First-principles data

With GFN1-xTB (tight binding), we obtain for SiGe (R-3m) (remark: without LO-TO splitting) a highest Γ-point phonon frequency of 389 cm-1. In experiments on Si0.5Ge0.5 (diamond-type random alloy, Fd-3m), the highest zone-centre phonon is 490 cm⁻¹ (film, 300 K, Raman scattering). Calculations on W2MoSi6 (C222) with PET-OMat-S+D3(BJ) (machine-learned potential) (remark: without LO-TO splitting) yield a highest Γ-point phonon frequency of 437 cm-1. Calculations on Al3PAs2 (P3m1) with PBE+D3(BJ) (remark: without LO-TO splitting) yield a highest Γ-point phonon frequency of 435 cm-1. Calculations on the scandium indium gallium oxide ScInGa2O6 (R3) with MACE-MPA-0 (machine-learned potential) (remark: without LO-TO splitting) yield a highest Γ-point phonon frequency of 626 cm-1. With DFT (r2SCAN), we obtain for Ba2ZnMoO6 (Fm-3m) (remark: without LO-TO splitting) a highest Γ-point phonon frequency of 779 cm-1. Experiment gives Ba2ZnMoO6 (Fm-3m) a highest zone-centre phonon of 785 cm⁻¹ (powder, Raman). With Stillinger-Weber (force field), we obtain for Cd2SSe (P-4m2) (+2% uniaxial deformation along [100]) (remark: without LO-TO splitting) a highest Γ-point phonon frequency of 367 cm-1. Calculations on γ-GaSe (R3m) ((0001) in-plane biaxial strain of +2%) with PBE+D3(BJ) (remark: without LO-TO splitting) yield a highest Γ-point phonon frequency of 301 cm-1. Measurements on unstrained GaSe (γ, R3m) find a highest zone-centre phonon of 307.4 cm⁻¹ (single crystal, 298 K, A1 mode, Raman scattering). Calculations on CdSnS2 (P-6m2) with rVV10 (remark: without LO-TO splitting) yield a highest Γ-point phonon frequency of 288 cm-1. Calculations on TiAl3 intermetallic (P4/mmm) with DFT (r2SCAN) (remark: without LO-TO splitting) yield a highest Γ-point phonon frequency of 299 cm-1. With DFT (PBEsol), we obtain for pyrite-type PtSb2 (Pa-3) (remark: without LO-TO splitting) a highest Γ-point phonon frequency of 193 cm-1. Experiment gives PtSb2 (Pa-3) a highest zone-centre phonon of 202 cm⁻¹ (single crystal, 295 K, far-infrared reflectivity). Calculations on AgIn (P-6m2) with DFT (PBEsol) (remark: without LO-TO splitting) yield a highest Γ-point phonon frequency of 157 cm-1. With DFT (PBE), we obtain for SrTl (Pm-3m) (-1.2% biaxial strain in the (001) plane) (remark: without LO-TO splitting) a highest Γ-point phonon frequency of 89 cm-1.